Calculated properties

With DFT (PBE), we obtain for the (11-20) surface of delafossite PdCoO2 (R-3m) (4.2 Å film) a DOS within ~0.2 eV of EF of 0.808 states/eV per atom.
Calculations on Vac(Cu)× in γ-copper iodide (#216) (32-atom supercell) with r2SCAN meta-GGA yield a mean outward displacement of first-shell atoms from the defect site of -0.039 Å and a largest host-atom relaxation distance of 0.055 Å.
With DFT (PBE), we obtain for the trigonal Ga3As2Sb(11-20) surface (#156) (4.1-Å-thick slab) an ionization energy of 5.05 eV.
Calculations on the CsNiCl3-type caesium cadmium bromide(10-10) surface (19.8-Å-thick slab) with HSE06@PBE yield an ionization energy of 6.53 eV.
Calculations on a 2D form of 2H-gallium(II) sulfide (3 monolayers) with PBE+D3(BJ) yield an ionization energy of 5.79 eV. In experiments on GaS (P63/mmc), the ionisation energy is 6.5 eV.
Calculations on Vac(Ge)× (site 1 of 2) in monoclinic SnGe2N4 (#11) (28-atom supercell, elemental reference states) with r2SCAN meta-GGA yield a formation energy E_f of 8.97 eV.
Calculations on monoclinic Al6AsP2Sb3 (#8) with SevenNet-l3i5 (machine-learned potential) yield a Hill shear modulus of 25.87 GPa, an isotropic Young's modulus in the Voigt–Reuss–Hill (VRH) scheme of 67.57 GPa, a maximum phonon frequency at Γ (simulation cell) of 367.4 cm-1 and an alloy formation enthalpy from the R3m parent compounds Al2AsSb and Al2PSb of -0.346 meV atom⁻¹.
With DFT (PBEsol), we obtain for the scheelite zirconium germanate(001) surface (7.9-Å-thick slab) a CBM depth below vacuum of 3.73 eV.
With HSE06 hybrid DFT, we obtain for the chalcopyrite beryllium silicon nitride(110) surface (7.2-Å-thick slab) a calculated lowest direct band-gap energy E_dir of 3.836 eV.
With DFT-LDA, we obtain for a 2D form of rhombohedral antimony(III) telluride (#166) (3 monolayers) (remark: doubtful: the gap is so narrow that the bands may be inverted) a reciprocal of the direction-averaged inverse hole effective mass of 0.358 m_0.
With r2SCAN meta-GGA, we obtain for monoclinic ordered In0.375Ga0.625As (#8) a heat of formation of -0.41 eV/atom.
With r2SCAN+rVV10, we obtain for the orthorhombic NbSn2(010) surface (#70) (7.4-Å-thick slab) an E_vac − EF of 4.19 eV.
Calculations on monoclinic ordered In0.75Al0.25N (#6) with HSE06@PBE yield a calculated band-gap energy of 1.39 eV.
Calculations on the rhombohedral aluminum oxide(11-20) surface (#148) (7.2-Å-thick slab) with PBE0@PBE yield a CBM depth below vacuum of 2.88 eV. In experiments on Al2O3 (phase not stated), the electron affinity is 1.35 eV.
With DFT (PBEsol), we obtain for N(i)× in monoclinic ordered CoGe0.5Si0.5 (#4) (32-atom supercell, elemental reference states) a formation energy E_f of 2.29 eV.
With r2SCAN meta-GGA, we obtain for Sb(Bi) (site 1 of 3) in trigonal platinum dibismuthide (#157) (sublattice concentration 1/18) a DOS within ~0.4 eV of EF of 0.394 states/eV per atom.
Calculations on As(Te) (site 4 of 4) in trigonal Sc4GeTe7 (#164) (sublattice concentration 1/21) with r2SCAN+rVV10 yield a lattice constant a of 4.132 Å, a lattice parameter c of 23.52 Å, an average distance from the dopant site to its 6 nearest neighbors of 2.845 Å and a lattice volume change on a per-atom basis of -2.081 %.
Calculations on the (001) surface of Si (Ia-3) (6.7 Å film, hydrogen-capped) with r2SCAN meta-GGA yield a calculated band-gap energy of 1.03 eV. In the lab, bulk Si (Ia-3) shows a band gap of 0.03 eV (far-infrared transmission).
With DFT-LDA, we obtain for a (100)-oriented film of manganese phosphide (thickness ≈ 8 Å) a DOS within ~0.2 eV of EF of 0.885 states/eV per atom, a spin polarization near EF of -9.04 % and a largest atomic spin magnetic moment of 2.433 μB.
Calculations on the (100) surface of TiGaSb (Fdd2) (6.7 Å film) with DFT (PBE) yield an E_vac − EF of 4.13 eV.
With DFT (PBEsol), we obtain for the monoclinic GeSi2N4(010) surface (#11) (5.9-Å-thick slab) an E_surf of 2.50 J/m2.
Calculations on monoclinic Nb2TiMoS8 (#6) with r2SCAN meta-GGA yield a volume of 19.1 Å³/atom.
With DFT (PBE), we obtain for orthorhombic Cs2NiPd2Se4 (#69) (remark: doubtful) a reciprocal of the direction-averaged inverse hole effective mass of 2.304 m_0.
With DFT-LDA, we obtain for Vac(Ag)× in tetragonal RuNi2AgAl4 (#123) (32-atom supercell, elemental reference states) a formation energy E_f of -0.11 eV.
With DFT (PBEsol), we obtain for monoclinic TiPd2PtSi3Ge (#6) a mean Pt–neighbor distance (10 nearest neighbors) of 2.712 Å and a mean Pd–neighbor distance (10 nearest neighbors) of 2.718 Å.
Calculations on a 2D form of monoclinic Ge2BiSb3Te8 (#6) (thickness 1 layer) with rev-vdW-DF2 yield a mean nearest-neighbor separation of 2.974 Å, a distance between the outermost atomic planes of 11.24 Å, a lattice constant a of 4.255 Å and a unit-cell edge length b of 7.369 Å.
With DFT (PBEsol), we obtain for the (110) surface of zinc-blende InSb (F-43m) (4.6 Å film) an ionization energy of 4.80 eV. In the lab, it shows an ionisation energy of 4.77 eV (single crystal, (110) face, photoelectric threshold).
Calculations on orthorhombic CdZn3Se2Te2 (#35) with DFT (PBEsol) yield an effective mass of electrons of 0.06 m_0.
With EAM (force field), we obtain for monoclinic WMo3Pt2Ag2 (#6) a K0 of 142 GPa.
Calculations on Ge9Sn2Si (Cm) with GFN1-xTB (tight binding) yield a polycrystalline longitudinal sound velocity of 4.659 km s⁻¹, an aggregate shear-wave velocity VS of 2.458 km s⁻¹ and a θD^el of 278.9 K.
With WC, we obtain for Vac(Pd)× (site 1 of 3) in tetragonal palladium(II) sulfide (Pd-rich limit, 32-atom supercell) (remark: doubtful: it includes the strain energy of another functional's geometry) a formation energy E_f of 2.48 eV.
With optB88-vdW, we obtain for P(S) (site 1 of 4) in trigonal WMoS2Se2 (#156) (sublattice concentration 1/12) a calculated E_LUMO − E_HOMO of 0.000 eV.